PbTaSe2 (P-6m2): theory against experiment

### Debye temperature
| source | value | notes |
|---|---|---|
| HSE06+D3 | 182 K | calculated |
| vdW-DF3-opt2 | 154 K | calculated |
| PBE0 | 193 K | calculated |
| PBEsol | 157 K | calculated |
| AM05 | 164 K | calculated |
| r2SCAN | 167 K | calculated |
| RPBE | 168 K | calculated |
| vdW-DF2 | 166 K | calculated |
| PBE | 166 K | calculated |
| revTPSS | 102 K | calculated |
| OFR2 | 157 K | calculated |
| LDA | 162 K | calculated |
| rev-vdW-DF2 | 155 K | calculated |
| HSE06 | 189 K | calculated |
| expt. | 144 K | single crystal, calorimetric, low-temperature heat capacity |
| expt. | 161 K | from the low-temperature heat capacity, on a single crystal |
| expt. | 145 K | single crystal, calorimetric, low-temperature heat capacity |

### Volume
| source | value | notes |
|---|---|---|
| B3LYP | 25.69 Å³/atom | calculated |
| PBEsol | 23.69 Å³/atom | calculated |
| PBE | 24.94 Å³/atom | calculated |
| PET-OMAD-S (machine-learned potential) | 23.72 Å³/atom | calculated |
| HSE06 | 24.25 Å³/atom | calculated |
| SCAN | 24.22 Å³/atom | calculated |
| LDA | 23.17 Å³/atom | calculated |
| r2SCAN+D3 | 24.03 Å³/atom | calculated |
| SevenNet-0 (machine-learned potential) | 24.94 Å³/atom | calculated |
| PBE0 | 24.2 Å³/atom | calculated |
| r2SCAN | 24.51 Å³/atom | calculated |
| vdW-DF3-opt2 | 24.27 Å³/atom | calculated |
| MS-PBEl | 24.61 Å³/atom | calculated |
| BEEF-vdW | 25.34 Å³/atom | calculated |
| expt. | 23.96 Å³/atom | diffraction |